Computed values

- PbCd$_2$STe$_2$ in Imm2, no. 44, +1.5% (001) biaxial strain, out-of-plane dimension fixed: HSE06 mean distance to the nearest neighbour 2.788 Å, shortest distance from Te to its first shell of neighbours 2.843 Å, longest distance from Te to its first shell of neighbours 3.143 Å
- NaInBiH in P6$_3$mc, no. 186: MS2 theoretical smallest direct gap 0.178 eV
- inverse spinel magnesium orthotitanate in Imma, no. 74, under biaxial strain of +1.5% in the (010) plane: PBEsol mean electron mass 1.34 electron masses
- palladium monotelluride in P6$_3$mc, no. 186: PBEsol volume 25.4 Å³ per atom [lab value: PdTe (P63/mmc): volume 21.17 Å³/atom (diffraction)]
- ScNb2O6 in P-1: MACE-MPA-0 (machine-learned potential) energy of formation -2.97 eV per atom
- ordered Ga$_{0.6}$Al$_{0.4}$As in I$\bar{4}$m2, no. 119, uniaxial strain ε = -1.5% along [100]: r2SCAN lattice constant c 28.49 Å, density 4.683 g/cm³, mean distance to the nearest neighbour 2.444 Å, shortest distance from Al to its first shell of neighbours 2.442 Å, longest distance from Al to its first shell of neighbours 2.456 Å, mean transverse strain 0.343 %
- In6N4PAs in P3m1, +2% biaxial strain in the (0001) plane: r2SCAN lattice constant a 3.815 Å, lattice constant c 18.51 Å, density 6.057 g/cm³, mean distance to the nearest neighbour 2.243 Å, shortest distance from P to its first shell of neighbours 2.451 Å, longest distance from P to its first shell of neighbours 2.574 Å
- CsSbCl6 in R-3m: PET-MAD-S 1.6 (machine-learned potential) energy of formation -1.30 eV per atom
- WTi$_2$S$_2$Se$_4$ in P3m1, no. 156: PBEsol+DMFT largest lasting moment of a d shell in the paramagnet 0.057 μB, largest instantaneous moment of a d shell 1.492 μB, mass enhancement of the quasiparticles 1.075
- In$_5$CN$_4$ in I4/m, no. 87, under biaxial strain of +1.5% in the (110) plane: PBEsol volume 12.9 Å³ per atom
- Mo4VN4 in I4/m: PBEsol lowest optical phonon at the zone centre (negative if imaginary) -121.9 cm⁻¹
- Sr2RhZnN in P4/mmm: MACE-MPA-0 (machine-learned potential) bulk modulus 47 GPa
- Ta3Nb7 in C2/m: PBEsol elastic Debye temperature 259.5 K [lab value: Nb0.7Ta0.3 (alloy, Im-3m): Debye temperature 259 K]
- ZrSnPt$_3$Se$_{10}$ in P3m1, no. 156, +1.6% (0001) biaxial strain, out-of-plane dimension fixed: r2SCAN+D3(BJ) density of states within about 0.4 eV of the Fermi level 0.153 states/eV per atom, energy relative to the unstrained cell 6.803 meV/atom, mean in-plane stress, positive in tension 2.883 GPa
- Hf$_2$Pt$_3$Si$_4$ in P$\bar{3}$m1, no. 164: HSE06 density of states within about 0.2 eV of the Fermi level 0.256 states/eV per atom
- trirutile copper(II) tantalate: PBEsol+DMFT largest lasting moment of a d shell in the paramagnet 0.914 μB, largest instantaneous moment of a d shell 0.969 μB
- PdTeO$_3$ in P2$_1$/m, no. 11, under biaxial strain of -1% in the (001) plane: N12 onset of strong absorption (10 per μm) 1.689 eV, reflectance at 589 nm 25.86 %, refractive index at 589 nm 2.825, extinction coefficient at 589 nm 0.782, refractive index at 193 nm 1.812, extinction coefficient at 193 nm 1.472
- CdSr4O5 in C2/m: r2SCAN (remark: doubtful) hole mass (harmonic mean over directions) 1.244 m_e
- Pb3SnCd2S6 in P-3m1: MACE-MPA-0 (machine-learned potential) elastic constant C44 25.51 GPa, Poisson's ratio (Hill average) 0.353, longitudinal speed of sound in a polycrystal 3.571 km/s, transverse speed of sound in a polycrystal 1.702 km/s, elastic Debye temperature 196.3 K
- Na2IrF6 in P-31m, +1% biaxial strain in the (0001) plane: HSE06 theoretical band gap 2.07 eV
- In$_2$GaSe$_2$S in P3m1, no. 156: HSE06+D3(BJ) mean electron mass 0.15 electron masses
- Zn2SnGeAs4 in Ama2: SevenNet-0 (machine-learned potential) volume 25.0 Å³ per atom
- Fe9O10 in P-1: HSE06 (remark: not the ground state; doubtful: it includes the strain energy of another functional's geometry) energy of formation -1.52 eV per atom
- YSn$_3$ in Cmcm, no. 63, pressure: 2 GPa: r2SCAN density of states within about 0.2 eV of the Fermi level 0.357 states/eV per atom, shear modulus (Hill average) 40.67 GPa, Young's modulus (Hill average) 102.3 GPa, Poisson's ratio (Hill average) 0.258, longitudinal speed of sound in a polycrystal 4.184 km/s, transverse speed of sound in a polycrystal 2.390 km/s